First-principles data

Bi2OS2 in P4/nmm, No. 129, (001) plane strained biaxially by +3% by r²SCAN+D3(BJ) (remark: without LO-TO splitting) -> ω_max(Γ) 463 cm⁻¹
Hf2N in Pnnm by r²SCAN+SOC -> V/N 15.3 Å³/atom
CoPd7 in Fm-3m, No. 225 by hybrid DFT (HSE06) -> largest on-site spin moment 2.586 μ_B, VRH Poisson's ratio 0.337, speed of sound (longitudinal, polycrystalline) 4.709 km s⁻¹, aggregate shear-wave velocity VS 2.333 km s⁻¹, Debye characteristic temperature from elastic data 317.7 K
AgAsIn2S2 in I-4m2, No. 119, pressure: 4 GPa by PBE0 -> theoretical minimum direct band gap 1.581 eV
CdPd2Pt in P4/mmm, No. 123 by DFT (r2SCAN) -> theoretical density 13.57 g/cm3, avg. NN distance rNN 2.798 Å, lattice parameter along the a axis 4.074 Å, cell length c 3.837 Å, mean distance d_avg of the 12 nearest atoms from the Cd site 2.826 Å
Bi4O7Sn in P-3m1, No. 164 by rVV10 -> ΔEf -1.12 eV atom⁻¹
half-Heusler GeIrNb, +3% uniaxial deformation along [111] by TM -> V/N 17.9 Å³/atom [lab value: unstrained GeIrNb (Pnma): volume = 15.52 Å³/atom (diffraction)]
HfS4Se6Sn4 in P3m1, No. 156, at the lattice parameters of Sn4GeS4Se6 by HSE06+D3(BJ) -> theoretical energy band gap 1.30 eV